With HSE06, we obtain for LaMn₃O₄ (Pm3̄n) an average volume per atom of 13.3 Å^3/atom.
Calculations on Cd2Zn4S2TeSe3 (Cm) (+1% uniaxial strain along [001]) with PET-OMAD-S+D3(BJ) (machine-learned potential) yield an average volume per atom of 23.3 Å^3/atom.
Calculations on Pd₆AuAg (P4/mmm) with PET-MAD-S 1.6 (machine-learned potential) yield an average volume per atom of 15.6 Å^3/atom.
With PBEsol, we obtain for MoAg₂ (Cmcm) an average volume per atom of 16.2 Å^3/atom.
With HSE06+D3, we obtain for GaCl₃ (P1̄) (under an applied pressure of 2 GPa) an average volume per atom of 24.6 Å^3/atom. Measurements on GaCl3 (C2/m) at ambient pressure find a volume of 29.31 Å³/atom (diffraction).
With r2SCAN, we obtain for Pd3S (Cmcm) (+3% uniaxial strain along [100]) an average volume per atom of 15.8 Å^3/atom.
Calculations on Ti₅Pb (Cmmm) with PBEsol yield an average volume per atom of 17.7 Å^3/atom.
Calculations on Pt₄Cd₃Al (I4/mmm) with optB86b-vdW yield an average volume per atom of 16.5 Å^3/atom.